formula	space group	system	experiment	method	remark	volume [Å³/atom]
10H-ZnS	-	+4.5% uniaxial strain parallel to [0001]	unstrained ZnS (10-layer polytype, P63mc): volume = 19.76 Å³/atom (diffraction)	DFT-LDA	-	19
Mg3Cu2O4Cl2	I4/mmm	pressure: 12 GPa	-	DFT-LDA	-	11
GeTi2O6	C2	-	-	GGA-PBEsol	doubtful	17
SrMgSe2	R-3m	biaxially strained by +1.5% in the (0001) plane	-	PBEsol+D3	-	25
TiMo3N4	P-6m2	-	-	GGA-PBE	-	10
WGe2	I4/mmm	-	-	PET-OMAD-S (machine-learned potential)	-	15
HfTi2NbN4	P2/m	-	-	GGA-PBE	-	10
InBiFe2O6	R3	-	-	CHGNet 0.3.0 (machine-learned potential)	-	12
hcp Pt	-	-	Pt (Fm-3m): volume = 15.09 Å³/atom (diffraction)	SevenNet-l3i5 (machine-learned potential)	-	16
α-Ta2C	-	biaxially strained by -1% in the (0001) plane	unstrained Ta2C (P-3m1): volume = 13.77 Å³/atom (293 K, diffraction)	DFT-LDA	-	13
CdZn2O3	R3	pressure: 5 GPa	-	GGA-PBEsol	-	13
BaSc2Si2O8	P-3	-	-	GGA-PBEsol	-	16